Simulation summary

SnGeSi$_4$ in No. 44 by PBEsol → V/N 22.7 Å³/atom
TiVWMoS$_8$ in No. 25 by PBE+D3(BJ) → V/N 17.3 Å³/atom
Ga$_4$AlSb$_2$As$_3$ in No. 8 by PBE → V/N 26.2 Å³/atom
Mg3Cd3Te5Se in Cm by r²SCAN+D4 → V/N 32.9 Å³/atom
ZrTiC in No. 160 by PET-OMAD-S (machine-learned potential) → V/N 14.9 Å³/atom
MgZnCd$_2$F$_8$ in No. 71 by PBEsol → V/N 13.3 Å³/atom
ScTlSe2 in R-3m by PET-OMAD-S (machine-learned potential) → V/N 25.0 Å³/atom
SnWO$_5$ in No. 6 by PBEsol → V/N 12.8 Å³/atom
ordered Mg$_{0.5}$Zn$_{0.5}$F$_2$ in No. 109 by PET-MAD-S 1.6+D3(BJ) (machine-learned potential) → V/N 11.1 Å³/atom
In$_3$P$_2$Sb in No. 44 by PBEsol → V/N 28.1 Å³/atom
ordered AlP$_{0.125}$As$_{0.875}$ in No. 8 by revPBE → V/N 23.6 Å³/atom
rock-salt LiH by r2SCAN → V/N 8.0 Å³/atom [measured: volume 8.16 Å³/atom (diffraction)]
Ir$_2$Co$_3$ in No. 12 by SevenNet-0 (machine-learned potential) → V/N 12.5 Å³/atom
chalcopyrite ZnSiAs$_2$ by PET-OMAD-S+D3(BJ) (machine-learned potential) → V/N 20.7 Å³/atom
Nb$_2$C in No. 164 by SevenNet-l3i5 (machine-learned potential) → V/N 14.3 Å³/atom
ordered HgS$_{0.5}$Se$_{0.5}$ in No. 8 by Stillinger-Weber (force field) → V/N 26.6 Å³/atom
Pt$_3$PdBiSb$_7$ in No. 146 by MACE-MPA-0 (machine-learned potential) → V/N 23.9 Å³/atom
Ir2Pd in I4/mmm by PET-OMAD-S (machine-learned potential) → V/N 14.2 Å³/atom
BaSrCa$_2$Ti$_4$O$_{12}$ in No. 139 by r2SCAN → V/N 11.9 Å³/atom
NiPt$_3$Si$_4$ in No. 6 by AM05 → V/N 14.1 Å³/atom
ScGa$_3$Al$_4$N$_8$ in No. 166 by PBE → V/N 9.3 Å³/atom
M'-type LuTaO$_4$ by PBE → V/N 12.3 Å³/atom [measured: volume 11.92 Å³/atom (diffraction)]
InAlMgO$_4$ in No. 8 by PBE → V/N 11.5 Å³/atom
Zn$_3$SSe$_2$ in No. 156 by PET-MAD-S 1.6+D3(BJ) (machine-learned potential) → V/N 21.3 Å³/atom
Y4Ga3AlN8 in Pm by LDA → V/N 14.3 Å³/atom
Si-II by PET-OMat-S (machine-learned potential) → V/N 15.3 Å³/atom [measured: Si (Fd-3m): volume 20.02 Å³/atom (diffraction)]
BaPbO3 in Imma by r2SCAN → V/N 15.8 Å³/atom [measured: volume 15.44 Å³/atom (diffraction)]
SnSi$_5$Ge$_6$ in No. 6 by PBE → V/N 23.2 Å³/atom
anti-NiAs-type NbN by PBEsol → V/N 10.4 Å³/atom [measured: volume 10.55 Å³/atom (diffraction)]
CeRuPO in No. 129 by MACE-MPA-0 (machine-learned potential) → V/N 16.1 Å³/atom
Rb$_2$BiAsO$_6$ in No. 225 by LDA → V/N 13.6 Å³/atom
In$_2$TaSbO$_8$ in No. 8 by PBE → V/N 13.5 Å³/atom